DFT results

Formula  Symmetry  Functional  Calculated smallest direct gap [eV]  expt.
molybdic oxide  Ama2, No. 40  r²SCANh  4.207  MoO3 (orthorhombic alpha-MoO3, Pnma): smallest direct gap = 3.2 eV (nanostructure, diffuse reflectance spectroscopy)
MgZn2O3  P3m1, No. 156  LDA  1.352  MgZn2O3 (alloy, P63mc): band gap = 3.99 eV (film, optical transmission)
SnSiS2F2  Pmn21  GLLB-SC  3.114  -
cubic strontium titanium oxide  Pm-3m, No. 221  LAK  2.785  smallest direct gap = 3.75 eV (cubic perovskite)